Calculated properties

r2SCAN+rVV10, for the best-conducting or the mean polarisation gives LiCa2CuBi4 (space group P-4m2) a lowest plasmon energy for the most conductive or the average polarisation of 13.95 eV. r2SCAN+rVV10 with independent particles and HSE06's gap, at long wavelengths gives K2TeI2Cl4 (space group Pnnm) a long-wavelength birefringence in the independent-particle approximation of 0.363 and a static refractive index in the independent-particle approximation of 2.13. r2SCAN meta-GGA gives Na2MgIn4 (space group I4/mmm) a formation energy of -0.2 eV per atom. r2SCAN+rVV10 gives Ce(HPO3)2 (space group P-3m1) a volume of 13 Å³ per atom. When it is measured, the volume is 14.28 Å³/atom (293 K, diffraction). HSE06 hybrid DFT predicts that Cd3SCl4 (space group R3m) has a calculated direct band gap of 2.97 eV. DFT-LDA gives ThP2 (space group Pnma) a 1/α at 30.4 nm (TDDFT) of 39.7 nm, a 1/α at 58.4 nm (TDDFT) of 15.9 nm, a TDDFT reflectance at 30.4 nm of 0.91 %, a TDDFT reflectance at 58.4 nm of 6.4 % and an α⁻¹(30.4 nm)/α⁻¹(58.4 nm) of 2.5. r2SCAN, of the electrons alone, at long wavelengths predicts that TlBiSe2 (thallium bismuth diselenide) (space group R-3m) has a birefringence of 0.115 and an optical refractive index of 4.080. a calculation of effective masses (r2SCAN on HSE06's structure, without spin-orbit coupling) gives scheelite-type hafnium germanate a smallest principal effective mass of holes of 2.27 m₀, a largest principal effective mass of holes of 29.31 m₀, an energy separation to the next band at the valence band maximum of 0.00 eV, a minimum energy separation to the next conduction band for states near the CBM of 0.61 eV and a minimum splitting between the top two valence bands near the VBM of 0.00 eV. r2SCAN meta-GGA gives VMoB3 (space group Cmcm) a solar absorptance of a flat surface of 36 %, a localised surface plasmon Q factor (−ε1/ε2) for 450 nm light of 0.00, an optical reflectance for 450 nm light of 46 % and a polarization contrast in reflectance at 450 nm of 11 points. DFT (PBEsol) predicts that ScTc3C (space group Pm-3m) (wavelength: 633, thickness: 10) has a CIELAB b* of -10, a C* (CIE L*C*h) of 10, a solar absorptance of a flat surface of 42 %, a luminous transmittance in daylight (10 nm film) of 22 %, a bandwidth of hyperbolic dispersion of 0.00 eV and a polarization contrast in reflectance at 633 nm of 0 points. r2SCAN+D4 gives TiNbS6 (space group Cm) a mass density of 3.64 g/cc and an energy relative to competing phases of 10 meV per atom. r2SCAN meta-GGA predicts that Cs2CuNbTe4 (space group Fddd) has an ion-clamped dielectric constant (r²SCAN) of 5.70. r2SCAN+rVV10 gives LiBiCl4 (space group P2/c) a magnetization M of 0.0 μB/atom. r2SCAN meta-GGA gives WMo2Te2O15 (space group Cc) a static εr of 31. DFT (PBEsol) gives PdAl2 (space group Fm-3m) a lowest principal resistivity ρ_min at room temperature (phonon scattering only) of 6.16 μΩ cm, a ratio of the largest to the smallest principal resistivity of 1.00, a ρph(77 K) from Ziman's resistivity formula of 0.88 μΩ cm, a phonon-limited temperature coefficient of resistivity α (300 K) of 0.37 % per K, a Drude transport lifetime τtr at room temperature of 11.3 fs and a PBEsol plasma energy of 8.37 eV. r2SCAN meta-GGA predicts that YAu2Zn (space group Fm-3m) has a mass density of 11.68 g/cc, an energy relative to competing phases of 73 meV per atom, a cohesive energy Ec of 3.76 eV per atom and a DOS at EF of 0.47 per eV per atom.